DFT results

formula; symmetry; system; functional; remark; result; experimental value
Ga4PAs3; Amm2; -; HSE06; -; theoretical band gap 1.4 eV; Ga4PAs3 (alloy, F-43m): band gap 1.72 eV (film, photoluminescence)
InCuO; Cmme; at 7.5 GPa; optB88-vdW; -; volume 15 A^3/atom; -
Ce3Ni2B2N3; I4/mmm; -; PET-OMat-S (machine-learned potential); -; volume 13 A^3/atom; volume 13.01 Å³/atom (diffraction)
CoIrGe2; P21; -0.8% uniaxial strain along [001]; MACE-MPA-0 (machine-learned potential); -; volume 14 A^3/atom; -
SrMg2La; Fm-3m; -; r2SCAN; without LO-TO splitting; ω_max(Γ) 189 1/cm; -
anti-rutile dititanium nitride; -; -3% uniaxial strain along [001]; PBEsol; -; "density of states within about 0.2 eV of the Fermi energy 0.470 states/eV per atom; strain energy per atom 14.98 meV per atom; uniaxial tensile stress (negative in compression) -13.56 GPa"; -
C4Cl3CoO4Si; R3; -; rVV10; -; theoretical minimum vertical band gap 3.424 eV; -
Mo3InO9; P6mm; +2.4% uniaxial strain along [0001]; HSE06; -; net magnetization 0.1 μ_B/atom; -
CoPtNi3Al5; I4mm; -; MACE-MPA-0 (machine-learned potential); -; "Voigt–Reuss–Hill shear modulus 64.57 GPa; Young's modulus E in the Hill approximation 172.7 GPa; ω_max(Γ) of the simulation cell 343.1 1/cm; total energy with respect to the P4mm configuration with 18% unlike-atom pairs 5.139 meV per atom; ν_VRH 0.338; speed of sound (longitudinal, polycrystalline) 5.910 km/s"; -
MnFe2Pt2Ni5; P4mm; -1.2% uniaxial strain along [001]; PBEsol; -; "density of states within about 0.2 eV of the Fermi energy 1.298 states/eV per atom; electron spin polarization in an energy window around EF -37.54 %; max. atomic spin moment ms 3.254 μB; strain energy per atom 0.705 meV per atom; uniaxial tensile stress (negative in compression) -1.271 GPa"; -
CoPtZrSi2; F222; -; HSE06; -; volume 14 A^3/atom; -
MgZn4S3Se2; I-4m2; on the lattice of CdZn4S3Se2; HSE06; -; theoretical minimum vertical band gap 3.120 eV; -